DFT results

CoCu2Al3 in Fmm2, at 5 GPa by DFT (PBEsol) -> lattice constant a 4.613 Å, lattice constant b 8.808 Å, lattice constant c 7.544 Å, density 5.785 g/cm³, mean distance to the nearest neighbour 2.407 Å, shortest distance from Co to its first shell of neighbours 2.506 Å
CuBr, freestanding sheet by hybrid DFT (HSE06) -> calculated smallest direct gap 3.169 eV
MgBe2P2 in P-3m1 by rSCAN -> elastic constant C33 192.8 GPa, elastic constant C44 45.50 GPa, Poisson's ratio (Hill average) 0.221, longitudinal speed of sound in a polycrystal 8.614 km/s, transverse speed of sound in a polycrystal 5.156 km/s, elastic Debye temperature 702.0 K
ordered Ta0.5Nb0.5P in P-6m2 by PET-OMat-S (machine-learned potential) (remark: without LO-TO splitting) -> highest zone-center phonon 407 cm⁻¹
MoWS2Se2 in P-6m2 by PBE+D3(BJ) -> hole mass (harmonic mean over directions) 0.761 m_e
KNaTa2O6 in P4/mmm, +1.2% biaxial strain in the (110) plane by PBE0@PBE -> calculated band gap 4.5 eV
4H-SiC, +0.75% biaxial strain in the (0001) plane by Vashishta (force field) -> energy relative to the unstrained cell 1.614 meV/atom, mean in-plane stress, positive in tension 3.295 GPa
C in Ia-3 by DFT (PBE) -> volume 6 Å³ per atom; vs measured: C (Fd-3m): volume = 5.67 Å³/atom (293 K, diffraction)
ScCu2InO4 in P-3m1 by DFT (LDA) -> lowest optical phonon at the zone centre (negative if imaginary) 42.86 cm⁻¹
Li3TiAl2O6 in C2/m by DFT (PBEsol) (remark: doubtful) -> density of states within about 0.4 eV of the Fermi level 0.288 states/eV per atom, spin polarisation near the Fermi level 98.06 %
MoNbTe4 in P-6m2 by rVV10 -> volume 27 Å³ per atom
alpha-PbO by LDA (VWN) -> electron effective mass 0.32 electron masses
diamond-cubic Ge in Fd-3m by Tersoff (force field) -> Vickers hardness (empirical estimate) 8.766 GPa, longitudinal speed of sound in a polycrystal 5.361 km/s, transverse speed of sound in a polycrystal 3.300 km/s, elastic Debye temperature 383.3 K; vs measured: Knoop hardness = 750 kgf/mm², longitudinal speed of sound = 5.18 km/s (293 K), transverse speed of sound = 3.26 km/s, Debye temperature = 370 K (diamond)
InAl2P3 in P3m1 by LAK -> volume 23 Å³ per atom
SrAl4 in I4/mmm, -0.8% biaxial strain in the (100) plane by DFT (LDA) (remark: without LO-TO splitting) -> highest zone-center phonon 396 cm⁻¹
PtNi3SiGe3 in Pm, -2.4% biaxial strain in the (001) plane by DFT (PBEsol) -> density of states within about 0.2 eV of the Fermi level 0.346 states/eV per atom, energy relative to the unstrained cell 12.62 meV/atom, mean in-plane stress, positive in tension -6.175 GPa
FeBr2, freestanding sheet by DFT (PBEsol) -> mean distance to the nearest neighbour 2.572 Å, height between the outermost atoms 2.992 Å, lattice constant a 3.623 Å, mean distance from the Fe site to its 6 nearest neighbours 2.572 Å
HoCo6Ga6 in Immm by DFT (PBE) -> formation energy -0.3 eV per atom
Bi2RuFeO6 in R3, +1% biaxial strain in the (0001) plane by PET-OMat-S (machine-learned potential) -> energy relative to the unstrained cell 1.791 meV/atom, mean in-plane stress, positive in tension 2.162 GPa
Mn9Ni3O16 in C2 by DFT (r2SCAN) -> magnetic moment 0.1 μB per atom
GaBP2 in P-3m1 by DFT (r2SCAN) -> formation energy 0.3 eV per atom
CdMnSe2 in Cm, +0.75% uniaxial strain along [001] by PET-OMat-S (machine-learned potential) -> volume 28 Å³ per atom
TiGeSi in F222 by DFT (PBEsol) -> volume 15 Å³ per atom
NbP in I41md, +1.5% biaxial strain in the (110) plane by PET-MAD-S 1.6 (machine-learned potential) -> volume 16 Å³ per atom